Simulation summary

tetragonal CaYAuIn in #99 by r2SCAN -> ΔEf -0.74 eV/atom
orthorhombic SrMgF₄ (strontium magnesium fluoride) in #36 by r2SCAN -> effective mass of holes in the a direction 3.5 m_e, hole mass along the b-axis 17 m_e, effective hole mass along the crystallographic c axis 19 m_e
tetragonal Sr₂Au₄Zn₃Ga in #115 by r2SCAN -> ΔEf -0.57 eV/atom
orthorhombic Cu(PF₆)F in #74 by r2SCAN+U -> average QTAIM atomic volume of Cu 9.0 Å^3, average QTAIM atomic volume of P 2.2 Å^3, average QTAIM atomic volume of F 13.7 Å^3
Sr2CuAg4Al5 in Amm2 by r2SCAN -> spectral width of the hyperbolic regime 0.00 eV, average imaginary part of the interband relative permittivity (800–2500 nm) 36
ScTi2Ni3 in P4/mmm by r2SCAN -> ΔEf -0.40 eV/atom
rhombohedral GaSnSe in #166 by r2SCAN+rVV10 -> average imaginary part of the interband relative permittivity (800–2500 nm) 5.3
C12H8CoN10 in C2/m by r2SCAN+rVV10 -> mean atomic volume 11.4 Å3/atom [measured: volume 12.21 Å³/atom (293 K, diffraction)]
tetragonal FeCo₃Ga₂ in #123 by r2SCAN -> average QTAIM atomic volume of Fe 10.6 Å^3, average QTAIM atomic volume of Co 11.9 Å^3, average QTAIM atomic volume of Ga 11.7 Å^3
hexagonal Nb₄AuC₂Sb in #187 by r2SCAN -> DOS(EF) 0.35 per eV per atom
tetragonal Li₂CN₂ (lithium cyanamide) in #139 by r2SCAN -> lithium electric field gradient (Vzz) 0.085 ×10²¹ V/m², lithium electric field gradient (EFG) asymmetry parameter 0.00, magnitude of the Li quadrupole coupling constant 0.082 MHz, maximum lithium nuclear quadrupole resonance (NQR) frequency 0.041 MHz, carbon electric field gradient (Vzz) -4.47 ×10²¹ V/m², carbon electric field gradient (EFG) asymmetry parameter 0.00
tetragonal RaSr₂CoO₅ in #140 by r2SCAN+U shifted to the HSE06 gap -> refractive index for 589 nm light polarised normal to the c axis 2.33, c-axis refractive index at 589 nm 2.52
cubic Ti₃AuC in #221 by r2SCAN -> distance between the nearest titanium and carbon atoms 2.08 Å, distance between the nearest titanium and gold atoms 2.94 Å
tetragonal MgIn₂Sn₂ in #127 by r2SCAN -> average QTAIM atomic volume of Mg 10.2 Å^3, average QTAIM atomic volume of In 28.8 Å^3, average QTAIM atomic volume of Sn 33.8 Å^3
hexagonal Ca₆GaSn₂ in #189 by r2SCAN -> spectral width of the hyperbolic regime 0.73 eV, average imaginary part of the interband relative permittivity (800–2500 nm) 11
CsMo4O4(P3O10)(P2O7)2 in P-1 by r2SCAN+U -> average QTAIM atomic volume of Cs 37.7 Å^3, average QTAIM atomic volume of Mo 9.8 Å^3, average QTAIM atomic volume of P 2.8 Å^3, average QTAIM atomic volume of O 16.5 Å^3
Fe2Pt8Ag in C2/m by r2SCAN -> mean atomic volume 15.0 Å3/atom
monoclinic PuS₂I₂ in #12 by r2SCAN+rVV10 shifted to the HSE06 gap -> calculated absorption onset relative to the band gap 0.08 eV, E_onset (direct absorption, α = 10/μm) 1.66 eV, α_direct at λ = 589 nm 12 per μm, theoretical maximum power conversion efficiency of a 0.5 μm thick solar cell from direct absorption 31.2 %
Fe5AlSi4 in P4/mmm by r2SCAN -> imaginary dielectric function ε2 (interband only) at 0.5 eV 12, imaginary dielectric function ε2 (interband only) at 0.75 eV 6.0, imaginary dielectric function ε2 (interband only) at 1 eV 5.5, imaginary dielectric function ε2 (interband only) at 1.25 eV 8.7, imaginary dielectric function ε2 (interband only) at 1.5 eV 13, imaginary dielectric function ε2 (interband only) at 2 eV 16
rhombohedral Mg₂Ni₃In₂ in #166 by r2SCAN -> DOS(EF) 0.35 per eV per atom
AgCrCl6 in C2/m by r2SCAN+U+rVV10 -> mean atomic volume 22.9 Å3/atom
orthorhombic Sr₂BN₂Cl in #62 by r2SCAN -> electron effective mass me* along the b direction 0.38 m_e, conduction-band effective mass along a 0.45 m_e, electron effective mass me* along the c direction 0.48 m_e
triclinic C₂₀H₂₄F₆N₆O₂Si in #2 by r2SCAN+rVV10 -> n(N 2p) per atom summed over filled states 3.5, occupied N 2p band centre relative to the VBM -5.47 eV, n(H 1s) per atom summed over filled states 0.6, occupied H 1s band centre relative to the VBM -6.38 eV, n(Si 3p) per atom summed over filled states 0.6, occupied Si 3p band centre relative to the VBM -6.04 eV
hexagonal Y₃PtGa₃Si₂ in #189 by r2SCAN -> average imaginary part of the interband relative permittivity (800–2500 nm) 18